Simulation summary

Compound & Symmetry & System & Functional & Remark & Result & experiment \\
\hline
SnO & Pbcm & - & rev-vdW-DF2 & - & V/N 18.2 A^3/atom & SnO (P4/nmm): volume 18.13 Å³/atom (296 K, diffraction) \\
GaAlPSb & R3m & - & DFT-PBE & - & density of states within about 0.4 eV of the Fermi energy 0.050 states/eV per atom & - \\
zinc-blende HgSe & F-43m & (110) surface, 17.4 Å film & DFT-r2SCAN & - & specific surface energy 0.18 J/m^2 & - \\
TiSiC$_2$ & P3m1 & point defect $\mathrm{Nb_{Ti}}$ (site 3 of 3), 1 in 9 & DFT-PBEsol & doubtful: the moment doesn't fit the electron count, so bands are partly filled on this k-mesh & net magnetic moment of the simulation cell (spin only) 0.606 Bohr magnetons; largest on-site spin moment 0.069 Bohr magnetons & - \\